DFT results

compound; space group; case; theory; remark; result; experiment
silver monobromide; F4̄3m; +1.5% biaxial strain in the (001) plane, other dimensions held; GW (G0W0 from PBE); -; calculated band gap 2.47 eV; unstrained AgBr (Fm-3m): band gap = 2.69 eV (4.2 K, optical absorption)
CdCu₂HfO₄; I4mm; -; DFT (r2SCAN); -; mean atomic volume 12.3 Å³/atom; -
Li2FCl; P4/mmm; -; DFT (PBEsol); doubtful; hole effective mass (harmonic mean over directions) 0.927 m_e; -
YSc2Al3N6; Cm; -; MACE-MPA-0 (machine-learned potential); -; bulk elastic modulus 156 GPa; -
PdNi3Sn4; Pm; +3% biaxial strain in the (100) plane; DFT (LDA); -; "DOS near E_F (about ±0.2 eV) 0.341 states/eV per atom; direction-averaged in-plane stress σ_ip (positive for tension) 1.580 GPa"; -
CrHf₂N₄Ti; P2/m; +1.5% biaxial strain in the (100) plane; MACE-MPA-0 (machine-learned potential); -; "E(ε) − E(0) 5.734 meV atom⁻¹; direction-averaged in-plane stress σ_ip (positive for tension) 5.838 GPa"; -
Ge₅Si; I4̄m2; -; revTPSS; -; mean atomic volume 22.6 Å³/atom; -
InBSb2; R3m; -; DFT (PBE); -; "volumetric mass density 5.728 g/cc; mean nearest-neighbour (NN) spacing 2.452 Å; cell parameter a 4.150 Å; c 21.52 Å; ⟨d⟩ from the B site to its 4 NNs 2.438 Å"; -
Ge3C; P-4m2; -; DFT (LDA); doubtful; DOS near E_F (about ±0.2 eV) 0.029 states/eV per atom; -
BrClH₄MnO₂; Cm; +1% uniaxial strain along [010]; hybrid DFT (HSE06); -; magnetization M 0.56 μ_B/atom; -
Sn3SiGe4; P-43m; -2.4% biaxial strain in the (001) plane; GFN1-xTB (tight binding); -; mean atomic volume 26.1 Å³/atom; -
Cd4CoSe5; R3m; at 2 GPa; MACE-MPA-0 (machine-learned potential); -; mean atomic volume 26.9 Å³/atom; -